DFT results

At the PET-OMat-S (machine-learned potential) level, ordered AlAs0.75P0.25 (space group P-43m) shows a shear modulus (Hill average) of 41.01 GPa, a Young's modulus (Hill average) of 103.1 GPa, a highest zone-centre vibration of the computed cell of 385.4 cm⁻¹, an energy of mixing from AlP and AlAs in the F-43m structure of 4.990 meV/atom, a Poisson's ratio (Hill average) of 0.257 and a Vickers hardness (empirical estimate) of 6.193 GPa. At the PBEsol level, Sn3PbSe4 (space group Pm-3m) (remark: doubtful) shows a shear modulus (Hill average) of 30.45 GPa, a Young's modulus (Hill average) of 77.57 GPa, a Poisson's ratio (Hill average) of 0.274, a longitudinal speed of sound in a polycrystal of 3.788 km/s, a transverse speed of sound in a polycrystal of 2.115 km/s and an elastic Debye temperature of 234.2 K. At the PET-OMAD-S (machine-learned potential) level, In6As5Sb (space group Cm) shows a shear modulus (Hill average) of 24.39 GPa, a Young's modulus (Hill average) of 63.15 GPa, a Poisson's ratio (Hill average) of 0.295, a Vickers hardness (empirical estimate) of 3.683 GPa, a longitudinal speed of sound in a polycrystal of 3.867 km/s and a transverse speed of sound in a polycrystal of 2.086 km/s. According to PET-OMAD-S (machine-learned potential), ordered PdSe0.25S1.75 (space group R3) has a shear modulus (Hill average) of 16.36 GPa, a Young's modulus (Hill average) of 46.59 GPa, a highest zone-centre vibration of the computed cell of 423.0 cm⁻¹, a Poisson's ratio (Hill average) of 0.424, a longitudinal speed of sound in a polycrystal of 4.583 km/s and a transverse speed of sound in a polycrystal of 1.666 km/s. At the MACE-MPA-0 (machine-learned potential) level, ScVSi4 (space group F222) shows a shear modulus (Hill average) of 89.51 GPa and a Young's modulus (Hill average) of 221.6 GPa. According to PET-MAD-S 1.6 (machine-learned potential), TiTa2AlC2 (space group P3m1) has a shear modulus (Hill average) of 112.6 GPa, a Young's modulus (Hill average) of 269.7 GPa, an elastic constant C11 of 298.7 GPa, an elastic constant C12 of 79.05 GPa, an elastic constant C13 of 93.70 GPa and an elastic constant C33 of 218.4 GPa. According to SevenNet-0+D3(BJ) (machine-learned potential), ordered Mg0.2Zn0.8O (space group R3m) has a shear modulus (Hill average) of 37.17 GPa, a Young's modulus (Hill average) of 102.0 GPa, an elastic constant C11 of 202.1 GPa, an elastic constant C12 of 106.4 GPa, an elastic constant C13 of 90.34 GPa and an elastic constant C33 of 215.0 GPa. According to Stillinger-Weber (force field), Cd4Se2STe (space group Amm2) has a shear modulus (Hill average) of 29.08 GPa, a Young's modulus (Hill average) of 73.50 GPa, a highest zone-centre vibration of the computed cell of 339.4 cm⁻¹, an energy of mixing from Cd4S3Te and Cd4Se3Te in the Amm2 structure of 4.537 meV/atom, a Poisson's ratio (Hill average) of 0.264 and a longitudinal speed of sound in a polycrystal of 4.021 km/s. At the PET-OMat-S (machine-learned potential) level, Mg3Cd2BeZn2S8 (space group Cmm2) shows a shear modulus (Hill average) of 24.66 GPa, a Young's modulus (Hill average) of 65.20 GPa, a highest zone-centre vibration of the computed cell of 489.2 cm⁻¹, an energy of mixing from Mg3Cd2Zn3S8 and Mg3Cd2Be3S8 in the Cmm2 structure of -5.547 meV/atom, a Poisson's ratio (Hill average) of 0.322 and a longitudinal speed of sound in a polycrystal of 5.330 km/s. According to PET-MAD-S 1.6 (machine-learned potential), Al2Ga2As3Sb (space group Pmm2) has a shear modulus (Hill average) of 36.77 GPa, a Young's modulus (Hill average) of 92.24 GPa, a highest zone-centre vibration of the computed cell of 360.7 cm⁻¹, an energy of mixing from Al4As3Sb and Ga4As3Sb in the Pmm2 structure of 3.090 meV/atom, a Poisson's ratio (Hill average) of 0.254 and a Vickers hardness (empirical estimate) of 5.552 GPa. At the PET-OMat-S+D3(BJ) (machine-learned potential) level, HfZrSn2S4Se4 (space group C2/m) shows a shear modulus (Hill average) of 21.36 GPa, a Young's modulus (Hill average) of 53.60 GPa, a highest zone-centre vibration of the computed cell of 309.5 cm⁻¹, an energy of mixing from HfSnS2Se2 and ZrSnS2Se2 in the P2/m structure of 0.119 meV/atom and a Poisson's ratio (Hill average) of 0.255. At the PET-OMAD-S (machine-learned potential) level, ordered In0.6Ga0.4As (space group Cm) shows a shear modulus (Hill average) of 28.08 GPa and a Young's modulus (Hill average) of 72.27 GPa. According to PBE, HfZrGe2O8 (space group I-4) has a shear modulus (Hill average) of 86.88 GPa, a Young's modulus (Hill average) of 228.6 GPa, an elastic constant C11 of 388.8 GPa, an elastic constant C12 of 162.1 GPa, an elastic constant C13 of 125.0 GPa and an elastic constant C33 of 286.5 GPa. At the MACE-MPA-0 (machine-learned potential) level, Fe2CoNi (space group P4/mmm) shows a shear modulus (Hill average) of 59.95 GPa, a Young's modulus (Hill average) of 162.0 GPa, an elastic constant C11 of 208.2 GPa, an elastic constant C12 of 182.8 GPa, an elastic constant C13 of 162.4 GPa and an elastic constant C33 of 205.2 GPa. At the SevenNet-0 (machine-learned potential) level, Hf2Zr2SiGe3O16 (space group P-4m2) shows a shear modulus (Hill average) of 81.61 GPa, a Young's modulus (Hill average) of 214.9 GPa, a highest zone-centre vibration of the computed cell of 942.1 cm⁻¹ and an energy of mixing from HfZrSi2O8 and HfZrGe2O8 in the I-4m2 structure of 5.823 meV/atom. According to MACE-MPA-0 (machine-learned potential), La2HfTiO7 (space group Imma) has a shear modulus (Hill average) of 85.38 GPa, a Young's modulus (Hill average) of 220.9 GPa, a highest zone-centre vibration of the computed cell of 709.5 cm⁻¹, an energy of mixing from La2Ti2O7 and La2Hf2O7 in the Fd-3m structure of 0.981 meV/atom, a Poisson's ratio (Hill average) of 0.294 and a longitudinal speed of sound in a polycrystal of 6.565 km/s. According to PET-OMAD-S (machine-learned potential), ordered Ba0.5Sr0.5 (space group Pm-3m) has a shear modulus (Hill average) of 5.44 GPa, a Young's modulus (Hill average) of 13.79 GPa, an energy of mixing from Ba and Sr in the Im-3m structure of 1.354 meV/atom and a Poisson's ratio (Hill average) of 0.269. According to SevenNet-0 (machine-learned potential), Be4SiGe3As4P4 (space group Cm) has a shear modulus (Hill average) of 23.07 GPa, a Young's modulus (Hill average) of 62.19 GPa and a highest zone-centre vibration of the computed cell of 489.6 cm⁻¹. At the PBEsol level, Ga2AlInAs2BiSb (space group Pm) (remark: doubtful) shows a shear modulus (Hill average) of 28.10 GPa, a Young's modulus (Hill average) of 71.79 GPa, a Poisson's ratio (Hill average) of 0.277, a longitudinal speed of sound in a polycrystal of 3.995 km/s, a transverse speed of sound in a polycrystal of 2.218 km/s and an elastic Debye temperature of 243.1 K. At the PET-OMAD-S (machine-learned potential) level, AuCuSn2 (space group P3m1) shows a shear modulus (Hill average) of 28.00 GPa, a Young's modulus (Hill average) of 75.64 GPa, an elastic constant C11 of 110.4 GPa, an elastic constant C12 of 72.77 GPa, an elastic constant C13 of 61.35 GPa and an elastic constant C33 of 151.1 GPa. At the Stillinger-Weber (force field) level, coloradoite (mercury telluride) shows a shear modulus (Hill average) of 14.42 GPa, a Young's modulus (Hill average) of 38.85 GPa, an elastic constant C11 of 56.65 GPa, an elastic constant C12 of 35.14 GPa, an elastic constant C44 of 17.55 GPa and a Poisson's ratio (Hill average) of 0.347. As measured, HgTe (F-43m) has a shear modulus of 14.7 GPa, a Young's modulus of 39.4 GPa (290 K, Hill average from single-crystal stiffnesses), a C11 of 54.8 GPa (zincblende, 290 K), a C12 of 36.6 GPa (zinc blende, 300 K), a C44 of 20.4 GPa (single crystal, 290 K) and a Poisson's ratio of 0.344 (isotropic average of measured elastic constants). According to MACE-MPA-0 (machine-learned potential), B8As3PSb4 (space group I-4m2) has a shear modulus (Hill average) of 53.93 GPa, a Young's modulus (Hill average) of 142.5 GPa, a highest zone-centre vibration of the computed cell of 504.7 cm⁻¹, an energy of mixing from B2AsSb and B2PSb in the P-4m2 structure of -2.096 meV/atom, a Poisson's ratio (Hill average) of 0.321 and a Vickers hardness (empirical estimate) of 8.144 GPa. At the MACE-MPA-0 (machine-learned potential) level, Mg2H4MoWO10 (space group P1) shows a shear modulus (Hill average) of 27.17 GPa, a Young's modulus (Hill average) of 69.62 GPa, a highest zone-centre vibration of the computed cell of 3544 cm⁻¹, an energy of mixing from MgH2MoO5 and MgH2WO5 in the P-1 structure of -0.918 meV/atom, a Poisson's ratio (Hill average) of 0.281 and a longitudinal speed of sound in a polycrystal of 4.964 km/s. At the SevenNet-l3i5 (machine-learned potential) level, PtPd3Ni2Si3 (space group Amm2) shows a shear modulus (Hill average) of 42.85 GPa and a Young's modulus (Hill average) of 119.5 GPa. At the SevenNet-0 (machine-learned potential) level, Sn2GeSiO8 (space group Pm) shows a shear modulus (Hill average) of 102.6 GPa, a Young's modulus (Hill average) of 265.1 GPa, a Poisson's ratio (Hill average) of 0.292, a longitudinal speed of sound in a polycrystal of 7.606 km/s, a transverse speed of sound in a polycrystal of 4.124 km/s and an elastic Debye temperature of 621.9 K. According to MACE-MPA-0 (machine-learned potential), Al2GaBNP3 (space group Amm2) has a shear modulus (Hill average) of 41.15 GPa, a Young's modulus (Hill average) of 105.8 GPa, a highest zone-centre vibration of the computed cell of 486.1 cm⁻¹, an energy of mixing from Ga3BNP3 and Al3BNP3 in the Amm2 structure of 30.45 meV/atom, a Poisson's ratio (Hill average) of 0.285 and a Vickers hardness (empirical estimate) of 6.214 GPa. At the PET-MAD-S 1.6 (machine-learned potential) level, ordered Ta0.5Nb0.5C (space group P4/mmm) shows a shear modulus (Hill average) of 134.9 GPa, a Young's modulus (Hill average) of 340.2 GPa and an energy of mixing from TaC and NbC in the Fm-3m structure of -10.62 meV/atom. At the SevenNet-l3i5+D3(BJ) (machine-learned potential) level, Ba2SrPbF4Cl2I2 (space group Pm) shows a shear modulus (Hill average) of 13.75 GPa, a Young's modulus (Hill average) of 36.32 GPa, a highest zone-centre vibration of the computed cell of 280.4 cm⁻¹ and an energy of mixing from BaSrF2ClI and BaPbF2ClI in the Pm structure of -7.163 meV/atom. According to PET-OMat-S (machine-learned potential), In3PAs2 (space group Imm2) has a shear modulus (Hill average) of 27.68 GPa, a Young's modulus (Hill average) of 70.31 GPa, a highest zone-centre vibration of the computed cell of 291.6 cm⁻¹, a Poisson's ratio (Hill average) of 0.270, a Vickers hardness (empirical estimate) of 4.179 GPa and a longitudinal speed of sound in a polycrystal of 4.154 km/s. According to r2SCAN, ferroelectric LiTaO3 (space group R3c) has a shear modulus (Hill average) of 92.97 GPa, a Young's modulus (Hill average) of 226.5 GPa, an elastic constant C11 of 241.7 GPa, an elastic constant C12 of 53.46 GPa, an elastic constant C13 of 85.03 GPa and an elastic constant C33 of 285.3 GPa. Experiment gives LiTaO3 (R3c) a shear modulus of 92.02 GPa (trigonal, 298 K, Hill average of measured adiabatic single-crystal elastic constants), a Young's modulus of 200 GPa (approximate value), a C11 of 233 GPa (296 K, ultrasonic velocities), a C12 of 46.5 GPa (single crystal), a C13 of 80 GPa (trigonal, single crystal, 293 K, ultrasonic) and a C33 of 275.22 GPa (single crystal, constant field). At the SevenNet-l3i5 (machine-learned potential) level, HfZrGe4Si2O16 (space group C2/m) shows a shear modulus (Hill average) of 124.8 GPa, a Young's modulus (Hill average) of 315.6 GPa, a highest zone-centre vibration of the computed cell of 839.0 cm⁻¹ and an energy of mixing from HfGe2SiO8 and ZrGe2SiO8 in the P2/m structure of 0.491 meV/atom. At the PET-OMAD-S (machine-learned potential) level, Nb2Cd3SbP3 (space group R3m) shows a shear modulus (Hill average) of 22.81 GPa, a Young's modulus (Hill average) of 63.19 GPa, a highest zone-centre vibration of the computed cell of 396.1 cm⁻¹, a Poisson's ratio (Hill average) of 0.385, a longitudinal speed of sound in a polycrystal of 4.523 km/s and a transverse speed of sound in a polycrystal of 1.955 km/s.